Simulation summary

CoNiRu in Imm2
functional: PET-OMat-S (machine-learned potential)
lowest q = 0 optical phonon frequency ν_opt (minus sign if imaginary): 174.3 cm-1

cubic lanthanum hexaboride in Pm-3m, No. 221
functional: PET-OMat-S (machine-learned potential)
remark: without LO-TO splitting
highest-frequency Γ mode without LO–TO splitting: 1263 cm-1
observed: highest zone-centre phonon 1242 cm⁻¹ (A1g mode, Raman)

vacancy-ordered double perovskite Rb2PtBr6 in Fm-3m
functional: DFT-PBE
volume per atom: 34.5 Å³/atom

CdSc2Te4 in I-4, -4.5% uniaxial strain along [001]
functional: HSEsol
calculated VBM–CBM gap: 2.22 eV

orthorhombic InAlPAs in Pmm2, No. 25, ε_[001] = +1%, uniaxial
functional: PET-OMAD-S (machine-learned potential)
energy relative to the unstrained structure: 0.421 meV/atom
tension-positive uniaxial stress: 0.577 GPa

orthorhombic Pb₈SSe₇ in Amm2, No. 38
functional: rev-vdW-DF2
CBM effective mass: 0.15 m_0

trigonal TiSi₃O₈ in P3, No. 143
functional: DFT-HSE06
calculated VBM–CBM gap: 5.99 eV

tetragonal Rb₂Na₂OBr₂ in I4/mmm, No. 139
functional: LDA (VWN)
calculated Eg^dir: 0.842 eV

cubic barium zirconate in Pm-3m, No. 221, R3m symmetry prior to optimization
functional: DFT-PBEsol
ρ: 6.240 g/cm3
average nearest-neighbor distance: 2.269 Å
a-axis lattice constant: 4.191 Å
shortest Zr nearest-neighbor distance: 2.095 Å
observed: density 6.26 g/cm³ (cubic, theoretical (X-ray) density), a = 4.19 Å

In2Sb2S3Te2Se, sheet
functional: HSE06@PBE
calculated VBM–CBM gap: 1.51 eV

orthorhombic BC₂As in Pmm2, No. 25, +2% equibiaxial strain in (100)
functional: DFT-PBEsol
average DOS within approximately ±0.2 eV of the Fermi level: 0.032 states/eV per atom
energy relative to the unstrained structure: 13.92 meV/atom
average in-plane normal stress (+ tensile, − compressive): 11.81 GPa

PbSe, sheet, +2% biaxial strain in its plane
functional: LAK
valence band maximum below the vacuum level: 4.73 eV

rhombohedral In₂Al₂NSb₃ in R3m, No. 160
functional: PET-OMAD-S (machine-learned potential)
lowest q = 0 optical phonon frequency ν_opt (minus sign if imaginary): -157.8 cm-1

orthorhombic HfNb₂VO₈ in Cmmm, No. 65, ε_[001] = -0.8%, uniaxial
functional: DFT-PBEsol
d_max from O to its first coordination shell: 2.068 Å
average lateral strain: 0.260 %

hcp cobalt, P-3m1 symmetry prior to optimization
functional: DFT-PBE
average DOS within approximately ±0.2 eV of the Fermi level: 0.893 states/eV per atom
spin polarization near EF: -65.71 %
maximum spin magnetic moment on a single atom: 1.591 μ_B
structural energy difference ΔE relative to the hcp phase: 0.00 meV/atom
observed: ordered moment 1.72 μB (for Co, 0 K, neutron diffraction)

monoclinic HfTi₃O₈ in P2, No. 3, uniaxial ε_[001] = +2%, ε⊥ = 0
functional: revPBE
calculated VBM–CBM gap: 2.62 eV

HfRe2 in P63/mmc
functional: DFT-PBEsol
remark: without LO-TO splitting
highest-frequency Γ mode without LO–TO splitting: 255 cm-1

rhombohedral Mg₂PBr in R3m, No. 160
functional: PBE+D3
volume per atom: 27.4 Å³/atom

monoclinic CuCo₂ in C2/m, No. 12
functional: EAM (force field)
remark: without LO-TO splitting
highest-frequency Γ mode without LO–TO splitting: 307 cm-1

ZrSiO4 in C2/m
functional: DFT-PBEsol
calculated VBM–CBM gap: 4.37 eV
observed: ZrSiO4 (I41/amd): band gap 7.1 eV (estimate from synchrotron-excited luminescence spectra)

Ag7Mg in P-6m2
functional: RPBE
calculated VBM–CBM gap: 0.00 eV

Ga3AlN3P in P3m1
functional: DFT-PBEsol
ΔHf: -0.58 eV/atom

monoclinic SiCO₄ in Cc, No. 9
functional: DFT-PBEsol
a-axis lattice constant: 7.915 Å
b lattice parameter: 4.329 Å
unit-cell edge length c: 7.981 Å
ρ: 2.755 g/cm3
average nearest-neighbor distance: 1.416 Å
conventional unit cell angle β: 113.4 degrees

B2 cobalt aluminide
functional: DFT-PBEsol
magnetic moment: 0.00 μB/atom